crystal & symmetry & system & functional & volume [Å³ per atom] & measured \\
\hline
SnSSe & Cm & - & SevenNet-l3i5+D3(BJ) (machine-learned potential) & 24.5 & - \\
PtSi & Fm-3m & - & SevenNet-l3i5 (machine-learned potential) & 16.4 & PtSi (Pnma): volume = 14.79 Å³/atom (diffraction) \\
Fe2Co2PtNi7 & Pmm2 & - & EAM (force field) & 11.2 & - \\
1T-PtSe$_2$ & P-3m1 & (0001)-plane biaxial strain: +3% & PBE+D3(BJ) & 20.2 & unstrained PtSe2 (P-3m1): volume = 20.18 Å³/atom (diffraction) \\
hexagonal close-packed Al & - & (0001)-plane biaxial strain: +1% & DFT-PBEsol & 16.5 & unstrained Al (Fm-3m): volume = 16.60 Å³/atom (diffraction) \\
ordered Hf$_{0.75}$Zr$_{0.25}$O$_2$ & I-42m & (100)-plane biaxial strain: +3% & DFT-PBE & 12.0 & - \\
CuAu-ordered GaP$_{0.5}$As$_{0.5}$ & - & - & DFT-PBEsol & 21.8 & - \\
ordered CdS$_{0.5}$Se$_{0.5}$ & P3m1 & P3m1 site ordering, fraction of unlike pairs = 50% & Stillinger-Weber (force field) & 26.2 & - \\
Ge2VSbTe5 & P3m1 & -1.6% biaxial strain in the (0001) plane & rev-vdW-DF2 & 27.3 & - \\
BeAl$_2$CSi & P3m1 & P = 3 GPa & DFT (LDA) & 13.8 & - \\
alpha-InI$_3$O$_9$ & - & - & PET-OMat-S (machine-learned potential) & 17.0 & volume = 15.97 Å³/atom (293 K, diffraction) \\
Li$_2$MnF$_6$ & P-3m1 & (0001)-plane biaxial strain: -1% & MACE-MPA-0 (machine-learned potential) & 10.8 & unstrained Li2MnF6 (P-3m1): volume = 10.44 Å³/atom (diffraction) \\
TaNbMo$_2$Al$_{12}$ & Pmmm & - & DFT-r2SCAN & 15.3 & - \\
KYO2 & R-3m & - & DFT-PBEsol & 15.7 & - \\
K$_4$CuAlF$_8$ & C2/m & (001)-plane biaxial strain: -1% & DFT-PBEsol & 15.4 & - \\
Zn$_3$InScO$_6$ & R3m & - & DFT-PBE & 12.9 & - \\
ordered Hg$_{0.5}$Zn$_{0.5}$Te & P-4m2 & - & DFT (LDA) & 30.5 & - \\
Al$_5$PAs$_3$Sb & Imm2 & (001)-plane biaxial strain: +2.4% & PET-OMat-S (machine-learned potential) & 24.8 & - \\
B1 RbI & - & P = 1.5 GPa & DFT-PBEsol & 43.7 & RbI (Fm-3m) at ambient pressure: volume = 49.21 Å³/atom (diffraction) \\
ordered Hf$_{0.25}$Ti$_{0.75}$Si & Pm & (001)-plane biaxial strain: +1% & DFT-PBEsol & 15.3 & - \\
Al$_2$O$_3$ & R3m & +0.8% uniaxial deformation along [0001] & DFT-PBE & 9.4 & unstrained Al2O3 (R-3c): volume = 8.47 Å³/atom (300 K, diffraction) \\
zinc-blende SnC & - & - & DFT-PBE & 16.5 & - \\
WMoS$_2$Se$_2$ & P-6m2 & (0001)-plane biaxial strain: -1.5% & MACE-MPA-0+D3(BJ) (machine-learned potential) & 18.8 & - \\
AgIn$_2$ & I4/mmm & P = 2 GPa & AM05 & 21.1 & AgIn2 (I4/mcm) at ambient pressure: volume = 22.17 Å³/atom (diffraction) \\